Computed values

[vdW-DF2] C1 Si7 (I4̄2m), external pressure of 10 GPa: V/N = 16.6 Å³ per atom
[PBEsol+D3] cinnabar (HgS) (P3₂21): V/N = 20.2 Å³ per atom [measured: volume = 23.55 Å³/atom (diffraction)]
[hybrid DFT (HSE06)] Lu1 Se4 Ta1 (P2/c), uniaxially strained by -3% along [010]: V/N = 24.2 Å³ per atom
[MACE-MPA-0 (machine-learned potential)] O6 Sr1 Te1 Zr1 (P312): V/N = 15.6 Å³ per atom
[DFT (LDA)] TiNiSi4 (R-3m), -1.5% uniaxial strain along [11-20]: V/N = 14.0 Å³ per atom
[Stillinger-Weber (force field)] HgCd2Se3 (Cc): V/N = 27.8 Å³ per atom
[hybrid DFT (HSE06)] Al1 Mo3 Nb2 (R3̄m): V/N = 16.5 Å³ per atom
[DFT (PBEsol)] C3 Ge2 Pb5 (I4̄m2): V/N = 23.3 Å³ per atom
[DFT (PBEsol)] Bi1 La1 O3 (R3̄): V/N = 16.9 Å³ per atom
[DFT (PBEsol)] Hf2AgGa (Fm-3m): V/N = 18.4 Å³ per atom
[r2SCAN+rVV10+SOC] ordered GeS₀.₄Se₀.₆ (I4/mmm): V/N = 20.9 Å³ per atom
[DFT (r2SCAN)] Ag2 Ba2 S5 Sc2 Se1 (Cm): V/N = 23.6 Å³ per atom